Crystal; Space group; System; Method; Remark; Result; observed
orthorhombic CaCo2Ga2; Fddd; -; r²SCAN; -; heat of formation -0.2 eV atom⁻¹; -
monoclinic HfZrTiN; Cm; 2 + 2 superlattice; SevenNet-0 (machine-learned potential); -; mean atomic volume 17 Å³/atom; -
YCu2Ni2In; P-4m2; 2 + 2 superlattice; vdW-DF-cx; -; calculated electronic band gap 0.0 eV; -
monoclinic KGdSeS; P2/m; -; GGA-PBEsol; -; average nearest-neighbor distance around K (CN = 6) 3.230 Å; -
LaYZn2As2O2; P21/m; 2 + 2 superlattice; DD-r2SCANH; -; calculated electronic band gap 1.7 eV; -
rhombohedral Cs2LuScTe4; R-3m; 2 + 2 superlattice; r²SCAN; -; harmonic average of the effective mass of holes over crystal directions 0.349 mₑ; -
monoclinic Li3AgH4S4; P2; -; PET-OMat-S (machine-learned potential); -; "G_Hill 6.79 GPa; isotropic Young's modulus in the Voigt–Reuss–Hill (VRH) scheme 18.51 GPa; ω_max(Γ) of the simulation cell 2608 cm⁻¹; Poisson's ratio (Voigt–Reuss–Hill average) 0.363; v_L (polycrystal) 3.809 km s⁻¹; aggregate shear-wave velocity V_S 1.765 km s⁻¹"; -
NiAs-type titanium monoselenide; P63/mmc; -; r²SCAN; -; mean atomic volume 17 Å³/atom; volume = 17.06 Å³/atom (diffraction)
Cu6TiIn; Pmm2; 1 + 1 superlattice; HSE; -; calculated electronic band gap 0.0 eV; -
TaPdPtNi; P4/nmm; 1 + 1 superlattice; WC; -; mean atomic volume 14 Å³/atom; -
orthorhombic GdCu2; Imma; -; r²SCAN; -; net spin moment 2.5 μB per atom; -
tetragonal ZrTiSi; P4/nmm; 1 + 1 superlattice; HSE; -; heat of formation -0.5 eV atom⁻¹; -
tetragonal ordered Cd0.5Hg0.5Se; P4/mmm; 1 + 1 superlattice; DFT-LDA; -; mean atomic volume 22 Å³/atom; -
monoclinic BaSr2TeS2; Cc; -; r²SCAN; -; calculated electronic band gap 2.3 eV; -
CsCl-type VFe; -; -; GGA-PBEsol; -; net spin moment 0.4 μB per atom; saturation moment per atom = 0.41 μB (saturation magnetisation)
tetragonal Ta2W; P4/mmm; -; HSE; -; heat of formation -0.1 eV atom⁻¹; -
orthorhombic MoPt2Co; Cmcm; -; r²SCAN; doubtful: it includes the strain energy of another functional's geometry; heat of formation -0.2 eV atom⁻¹; -
fergusonite lutetium tantalate; C2/c; -; optB86b-vdW; -; calculated electronic band gap 4.1 eV; -
hexagonal CsZnP; P63/mmc; -; PET-OMAD-S (machine-learned potential); -; bulk modulus K 37 GPa; -
delafossite CuAlO2; R-3m; -; RPA@r2SCAN; -; heat of formation -2.4 eV atom⁻¹; -
monoclinic ordered In0.5Ga0.25Al0.25Sb; Cm; -; r²SCAN; -; average nearest-neighbor distance around Sb (CN = 4) 2.755 Å; -
orthorhombic SrNiPdGaSi; Pma2; 2 + 2 superlattice; r²SCAN; -; calculated electronic band gap 0.0 eV; -
trigonal HfSeTe; P-3m1; -; BEEF-vdW; -; mean atomic volume 30 Å³/atom; -
RbBrCl2; R-3m; -; MS2; doubtful: it includes the strain energy of another functional's geometry; heat of formation -1.2 eV atom⁻¹; RbBrCl2 (phase not stated): formation enthalpy = -1.26 eV/atom (298 K)
monoclinic ordered TiNiSi0.5Ge0.5; P21/m; 2 + 2 superlattice; HSE; -; heat of formation -0.8 eV atom⁻¹; -
Ti4GeC2P; P-6m2; -; DFT-LDA; -; DOS near E_F (about ±0.4 eV) 0.423 states/eV per atom; -
cubic Sr2GaNbO6; Fm-3m; -; optB88-vdW; -; calculated electronic band gap 3.4 eV; Sr2GaNbO6 (I4/m): band gap = 3.8 eV (powder, diffuse reflectance)
trigonal VMoWSi3C6; P3m1; 1 + 1 superlattice; PET-MAD-S 1.6 (machine-learned potential); -; "elastic stiffness constant C44 67.66 GPa; ω_max(Γ) of the simulation cell 818.8 cm⁻¹; Poisson's ratio (Voigt–Reuss–Hill average) 0.301; v_L (polycrystal) 7.657 km s⁻¹; aggregate shear-wave velocity V_S 4.082 km s⁻¹; elastic Debye temperature θ_D 605.3 K"; -
tetragonal ordered TaMo0.5W0.5N; P4mm; 1 + 1 superlattice; MS2; doubtful: it includes the strain energy of another functional's geometry; heat of formation -0.8 eV atom⁻¹; -
orthorhombic Sc4Ag2MgCu; Amm2; 1 + 1 superlattice; MS2; doubtful: it includes the strain energy of another functional's geometry; heat of formation -0.2 eV atom⁻¹; -
monoclinic ordered Hf0.25Ti0.25Zr0.5S0.5Se1.5; Pm; 1 + 1 superlattice; r2SCAN+D3(BJ); -; "harmonic average of the effective mass of holes over crystal directions 0.305 mₑ; median energy of optical transitions 2.764 eV"; -
Zr4S5Se2Te; P3m1; -; HSE06+D3(BJ); doubtful: it includes the strain energy of another functional's geometry; heat of formation -1.6 eV atom⁻¹; -